Calculations on RbNiO2 (space group C2/m) with r2SCAN+rVV10 (remark: the magnetic order is undecided) yield a largest atomic moment of 0.68 μB, a magnetisation of 0.00 T and a lead of parallel spins over the best other order of 0.0 meV per magnetic atom. With r2SCAN meta-GGA, we obtain for PaPtSn (space group F-43m) a largest atomic moment of 0.78 μB, a magnetisation of 0.16 T, a size of the spin polarisation at Fermi level of 94 % and a lead of parallel spins over the best other order of 0.0 meV per magnetic atom. Calculations on BaCr3O6 (space group C2/m) with r2SCAN meta-GGA (remark: the magnetic order is undecided) yield a largest atomic moment of 2.19 μB, a magnetisation of 0.00 T, a size of the spin polarisation at Fermi level of 0.0 % and a lead of parallel spins over the best other order of -3 meV per magnetic atom. Calculations on MnCu2Be (space group Fm-3m) with r2SCAN meta-GGA yield a largest atomic moment of 3.63 μB, a magnetisation of 0.95 T, a size of the spin polarisation at Fermi level of 29 % and a lead of parallel spins over the best other order of 67.1 meV per magnetic atom. Calculations on TlFe2F7 (space group Pmc21) with r2SCAN+U yield a largest atomic moment of 4.04 μB, a magnetisation of 0.00 T and a lead of parallel spins over the best other order of -105 meV per magnetic atom. Calculations on Cs4Cr3Cl12 (space group Cm) with r2SCAN+U (remark: the magnetic order is undecided) yield a largest atomic moment of 3.43 μB, a magnetisation of 0.09 T and a lead of parallel spins over the best other order of -2 meV per magnetic atom. With r2SCAN+rVV10, we obtain for technetium trichloride (space group P-62m) a largest atomic moment of 0.94 μB and a magnetisation of 0.00 T. Calculations on cesium superoxide (space group Immm) with r2SCAN+U yield a largest atomic moment of 0.32 μB, a magnetisation of 0.17 T and a lead of parallel spins over the best other order of 2.6 meV per magnetic atom. Calculations on UPdSb (space group P63mc) with r2SCAN meta-GGA (remark: the magnetic order is undecided) yield a largest atomic moment of 2.62 μB, a magnetisation of 0.50 T, a size of the spin polarisation at Fermi level of 100 % and a lead of parallel spins over the best other order of 1 meV per magnetic atom. Calculations on NaPbFe2O6 (space group Fm-3m) with r2SCAN meta-GGA yield a largest atomic moment of 2.96 μB, a magnetisation of 0.77 T, a size of the spin polarisation at Fermi level of 35 % and a lead of parallel spins over the best other order of 72.1 meV per magnetic atom. Calculations on K5Sc3Mo2S10 (space group C2/m) with r2SCAN+rVV10 yield a largest atomic moment of 1.43 μB, a magnetisation of 0.00 T and a lead of parallel spins over the best other order of -153 meV per magnetic atom. Calculations on Rb2MnICl3 (space group I4mm) with r2SCAN+U yield a largest atomic moment of 4.44 μB, a magnetisation of 0.00 T and a lead of parallel spins over the best other order of -23 meV per magnetic atom. Calculations on LaMnB4C (space group Cmmm) with r2SCAN meta-GGA yield a largest atomic moment of 2.53 μB, a magnetisation of 0.00 T, a size of the spin polarisation at Fermi level of 0.0 % and a lead of parallel spins over the best other order of -10 meV per magnetic atom. Calculations on ScMn6Ga4Ge2 (space group P6/mmm) with r2SCAN meta-GGA yield a largest atomic moment of 3.26 μB, a magnetisation of 0.00 T, a size of the spin polarisation at Fermi level of 0.0 % and a lead of parallel spins over the best other order of -62.1 meV per magnetic atom. Experimentally, Fe2O3 (hematite, R-3c) has an ordered moment of 4.9 μB (for Fe, bulk). Experimentally, Fe2O3 (maghemite (gamma)) has a saturation magnetisation of 0.478 T. Calculations on iron(III) oxide (space group P-1) with r2SCAN meta-GGA yield a largest atomic moment of 3.87 μB, a magnetisation of 0.54 T and a lead of parallel spins over the best other order of -301 meV per magnetic atom. With DFT (PBE), we obtain for europium oxysulfate (space group C2/c) a largest atomic moment of 6.04 μB, a magnetisation of 1.21 T, a size of the spin polarisation at Fermi level of 100 % and a lead of parallel spins over the best other order of 1 meV per magnetic atom. Calculations on BiU2N2 (space group I4/mmm) with DFT (PBE) yield a largest atomic moment of 1.24 μB, a magnetisation of 0.37 T, a size of the spin polarisation at Fermi level of 92 % and a lead of parallel spins over the best other order of 18 meV per magnetic atom. With DFT (PBE), we obtain for FeCo3AlSi (space group Immm) a largest atomic moment of 2.83 μB, a magnetisation of 1.03 T, a size of the spin polarisation at Fermi level of 71 % and a lead of parallel spins over the best other order of 78 meV per magnetic atom. Experimentally, FeVO4 (P-1) has an ordered moment of 4.51 μB (for Fe, the largest of three sites, along the ellipse's major axis, at 2 K, by neutron diffraction). With r2SCAN+U, we obtain for ferric vanadate (space group C2) a largest atomic moment of 3.99 μB, a magnetisation of 0.00 T and a lead of parallel spins over the best other order of -9 meV per magnetic atom. With r2SCAN+U, we obtain for Ni3Fe3O8 (space group R-3m) a largest atomic moment of 3.93 μB, a magnetisation of 0.00 T, a size of the spin polarisation at Fermi level of 100 % and a lead of parallel spins over the best other order of -164 meV per magnetic atom. Calculations on Ba3GeTc2O9 (space group P4/mmm) with r2SCAN meta-GGA yield a largest atomic moment of 1.47 μB, a magnetisation of 0.00 T, a size of the spin polarisation at Fermi level of 0.0 % and a lead of parallel spins over the best other order of -393 meV per magnetic atom. With r2SCAN+U+rVV10, we obtain for BiMnVO5 (space group P-1) a largest atomic moment of 4.16 μB, a magnetisation of 0.00 T and a lead of parallel spins over the best other order of -1 meV per magnetic atom. Calculations on ZrMoBe4 (space group F-43m) with r2SCAN meta-GGA yield a largest atomic moment of 0.71 μB, a magnetisation of 0.22 T, a size of the spin polarisation at Fermi level of 42 % and a lead of parallel spins over the best other order of 31 meV per magnetic atom. With HSE06 hybrid DFT, we obtain for LiNi2FeO4 (space group P2/m) a largest atomic moment of 3.97 μB, a magnetisation of 0.00 T and a lead of parallel spins over the best other order of -82 meV per magnetic atom.